formula & space group & system & method & remark & result & lab value \\
\hline
orthorhombic perovskite barium titanium oxide & - & uniaxially strained by -2.4% along [100] & HSE & - & calculated energy gap 4.08 eV & unstrained BaTiO3 (tetragonal, P4mm): band gap = 3.3 eV \\
SnSi4CGe4 & Cm & +1.6% biaxial strain in the (001) plane & PET-MAD-S 1.6 (machine-learned potential) & - & E_strain 5.199 meV per atom; mean biaxial stress (tension positive) 2.599 GPa & - \\
Ir2NiAg2Cu7 & Pmm2 & - & DFT-LDA & - & formation energy from the elements 0.18 eV/atom & - \\
HgZnS₂ & R3m & (0001) plane strained biaxially by +1% & DFT-LDA & - & E_strain 1.512 meV per atom; mean biaxial stress (tension positive) 1.110 GPa & - \\
ScTa₂Fe & P4/mmm & - & DFT-LDA & - & cell volume per atom 16.1 Å^3/atom & - \\
NiCu & Pmmn & +1.5% biaxial strain in the (001) plane & MEAM (force field) & - & cell volume per atom 11.6 Å^3/atom & - \\
LuTa₃O₉ & P2₁/m & (100) plane strained biaxially by -2.25% & r²SCAN & - & unit-cell parameter a 5.287 Å; unit cell dimension b 7.254 Å; unit-cell parameter c 8.044 Å; calculated density 9.284 g/cm^3; mean distance to the closest neighbouring atom 1.951 Å; smallest first-neighbour distance of lutetium 2.276 Å & - \\
GaAl₅As₆ & Pmm2 & uniaxially strained by +2% along [010] & PET-OMAD-S (machine-learned potential) & - & E_strain 2.665 meV per atom; stress along the uniaxial loading direction (positive for tension) 1.848 GPa & - \\
zinc(II) chloride & Pnnm & - & DFT-LDA & - & cell volume per atom 19.3 Å^3/atom & ZnCl2 (P21/c): volume = 25.33 Å³/atom (diffraction) \\
AlIn2GaO6 & R3 & - & GGA-PBE & - & cell volume per atom 11.0 Å^3/atom & - \\
NbSe2 & - & sheet, +2% uniaxial strain along a shortest lattice vector & rev-vdW-DF2 & - & WF 5.13 eV & - \\
Sn2GeSi & P3m1 & +2% uniaxial strain along [0001] & GGA-PBE & doubtful & E_strain 2.913 meV per atom & - \\
TiSi & Cmmm & +1% uniaxial strain along [001] & GGA-PBE & - & unit-cell parameter a 3.630 Å; unit cell dimension b 4.196 Å; unit-cell parameter c 3.839 Å; calculated density 4.313 g/cm^3; mean distance to the closest neighbouring atom 2.642 Å; smallest first-neighbour distance of silicon 2.642 Å & unstrained TiSi (orthorhombic, Pnma): density = 4.34 g/cm³ (printed as specific gravity) \\
Pb₂TiSnO₆ & P4/mmm & - & GGA-PBE & doubtful: it includes the strain energy of another functional's geometry & formation energy from the elements -1.78 eV/atom & - \\
TiPtSi & F-43m & - & GW (G0W0@PBE) & - & calculated minimum direct band gap 2.322 eV & - \\
cubic sodium metatantalate & - & at 16 GPa & r2SCAN+D3(BJ)-ATM+SOC & - & m_e* 0.40 m0 & - \\
Mg₈S₇Se & P3m1 & - & SevenNet-l3i5 (machine-learned potential) & - & formation energy from the elements -1.40 eV/atom & - \\
Bi₂NiAlO₆ & R3 & - & DFT-LDA & doubtful: it includes the strain energy of another functional's geometry & formation energy from the elements -1.64 eV/atom & - \\
Sr3Ir2NiO9 & P63/mmc & - & PBE+U & - & largest atomic spin magnetic moment 1.790 μ_B & - \\
Mg2Zn3O5 & R3m & -1% uniaxial strain along [0001] & PBEsol+D3 & - & directionally averaged hole effective mass (harmonic mean) 0.820 m0; E_strain 0.579 meV per atom; stress along the uniaxial loading direction (positive for tension) -1.586 GPa & - \\
K₃GaP₂ & C2/c & - & GGA-PBE & - & cell volume per atom 37.8 Å^3/atom & - \\
VSe & Fm-3m & started as R-3m & GGA-PBEsol & not the ground state & density of states within about 0.2 eV of the Fermi energy 1.500 states/eV per atom; mean magnitude of the group velocity on the Fermi surface 2.019 10⁵ m/s; spin polarisation near the Fermi level 83.37 %; largest atomic spin magnetic moment 2.347 μ_B; energy difference ΔE vs. the rock salt (B1) structure -0.35 meV per atom & - \\
Mo₆NiRh & Pm-3 & (110) plane strained biaxially by +2% & PET-OMAD-S (machine-learned potential) & - & cell volume per atom 14.8 Å^3/atom & - \\
Mo₄S₃Te₅ & Cm & uniaxially strained by -1.2% along [010] & r2SCAN+rVV10 & - & directionally averaged hole effective mass (harmonic mean) 1.328 m0; E_strain 1.465 meV per atom; stress along the uniaxial loading direction (positive for tension) -1.782 GPa & - \\
GaAl₂AsSb₂ & Imm2 & at 6 GPa & GGA-PBEsol & - & calculated minimum direct band gap 0.772 eV & - \\
InAlO₃ & R3c & (11-20) in-plane biaxial strain of +1%, no out-of-plane cell relaxation & GGA-PBEsol & doubtful & directionally averaged hole effective mass (harmonic mean) 2.630 m0 & - \\
TiSiO4 & P-6m2 & +3% uniaxial strain along [1-100] & GGA-PBE & - & lowest zone-center optical phonon frequency (negative if imaginary) -50.57 1/cm & - \\
GeSnI₄ & - & ultrathin sheet & GGA-PBEsol & - & calculated energy gap 1.79 eV & - \\
Ba₃ZrTi₂O₉ & Pmm2 & uniaxially strained by -1% along [001] & GGA-PBEsol & - & E_strain 0.808 meV per atom; stress along the uniaxial loading direction (positive for tension) -1.698 GPa & - \\
pyrite-type PtSb2 & Pa-3 & +2% biaxial strain in the (001) plane & r²SCAN & - & cell volume per atom 23.6 Å^3/atom & unstrained PtSb2 (Pa-3): volume = 22.28 Å³/atom (diffraction) \\
Pt2AgZn & Pmmm & -1% biaxial strain in the (100) plane & GGA-PBEsol & - & unit-cell parameter a 2.852 Å; unit cell dimension b 3.632 Å; unit-cell parameter c 5.700 Å; calculated density 15.85 g/cm^3; mean distance to the closest neighbouring atom 2.695 Å; smallest first-neighbour distance of platinum 2.675 Å & - \\
Mg3SeTe2 & P3m1 & -0.5% biaxial strain in the (0001) plane & GGA-PBEsol & without LO-TO splitting & highest-frequency Γ mode without LO–TO splitting 303 1/cm & - \\